Benchmark for PrNi2 (Fd-3m)

### Volume
| source | value | notes |
|---|---|---|
| PBE | 16.7 Å³/atom | calculated |
| r2SCAN | 16.21 Å³/atom | calculated |
| expt. | 16.10 Å³/atom | diffraction |
| expt. | 16.01 Å³/atom | diffraction |

### Lattice constant a
| source | value | notes |
|---|---|---|
| PBEsol | 7.051 Å | calculated |
| expt. | 7.29 Å | C15 Laves (MgCu2 type) |
| expt. | 7.285 Å | - |